Calculated properties

ordered BCl1.5I1.5 (No. 174), at 1.5 gigapascals; HSE06+D3; volume 31.2 A^3/atom
Mg4CuAl intermetallic (No. 97); r2SCAN; volume 19.3 A^3/atom
ZnHfN2 (I-42d), +1.6% biaxial strain in the (001) plane; PBEsol; volume 13.4 A^3/atom
In3Ga2Al2As7 (indium gallium aluminum arsenide) (No. 160); PBEsol; volume 25.0 A^3/atom
gamma-CuBr (No. 216), at 1 gigapascals; GFN1-xTB (tight binding); volume 24.0 A^3/atom [lab value: CuBr (F-43m) at ambient pressure: volume = 23.03 Å³/atom (diffraction)]
Mg2PbSiSb4 (No. 82), (001)-plane biaxial strain: -0.8%; HSE06; volume 32.8 A^3/atom
TiIn (P4/mmm); HSE06; volume 18.9 A^3/atom
KCaCO3F (No. 187); r2SCAN; volume 14.3 A^3/atom [lab value: volume = 14.34 Å³/atom (295 K, diffraction)]
ordered CaMgSe1.5S0.5 (No. 38); HSE06; volume 24.9 A^3/atom
TiSi3C4 (No. 25), (001)-plane biaxial strain: +0.5%; r2SCAN; volume 11.1 A^3/atom
Hg3WN4 (mercury tungsten nitride) (No. 121); r2SCAN; volume 16.0 A^3/atom
SrZnC2O6 (No. 148); r2SCAN+D3(BJ); volume 11.4 A^3/atom
AlW2Mo5 (I4/mmm); r2SCAN; volume 15.6 A^3/atom
Hf2TaCu (P4/mmm); HSE06; volume 18.9 A^3/atom
Ba2LiAuAs2 (barium lithium gold arsenide) (No. 187), (10-10)-plane biaxial strain: +2%; r2SCAN; volume 28.2 A^3/atom
Cd3HgSe3Te (P3m1); LDA; volume 28.9 A^3/atom
Al2PtPd intermetallic (No. 123); optB88-vdW; volume 14.9 A^3/atom
Co2NiSi6 (P-3m1); PBEsol; volume 12.6 A^3/atom
ordered MgHfAs0.5P1.5 (No. 6); r2SCAN; volume 19.2 A^3/atom
Ba3Zn2Sb4 (barium zinc antimonide) (No. 12); PBEsol; volume 32.2 A^3/atom
CsRbLi2ZrSe4 (No. 3); HSE06; volume 31.8 A^3/atom
ordered Ta0.5Nb0.5Mo4 (No. 65), (001)-plane biaxial strain: +1%; MACE-MPA-0 (machine-learned potential); volume 16.3 A^3/atom
NiCu4 (I4/m), -2.4% biaxial strain in the (001) plane; r2SCAN; volume 11.0 A^3/atom
ordered KLiSe0.25S0.75 (No. 107); PET-OMAD-S (machine-learned potential); volume 21.7 A^3/atom
ordered Ba0.5Sr1.5MgAs2 (No. 8); PET-OMat-S (machine-learned potential); volume 30.4 A^3/atom
CrMo2Co6Zn3 (Cmmm); r2SCAN; volume 11.7 A^3/atom
ordered Sn0.25Si0.25Ge0.5 (No. 156); GFN1-xTB (tight binding); volume 25.5 A^3/atom
ordered CuIn0.5Al0.5Se2 (No. 82), (001)-plane biaxial strain: +1.5%; PBEsol; volume 22.9 A^3/atom
ordered Hg0.75Zn0.25Se0.25Te0.75 (No. 25), (001)-plane biaxial strain: +2.4%; GAM; volume 36.3 A^3/atom
MgAg2GeS4 (No. 111); mBEEF; volume 22.6 A^3/atom
SnGe5 (tin germanide) (No. 44), (010)-plane biaxial strain: +4.5%; HSE06; volume 26.7 A^3/atom
Sr2ZnO2ClBr (No. 107); r2SCAN; volume 19.2 A^3/atom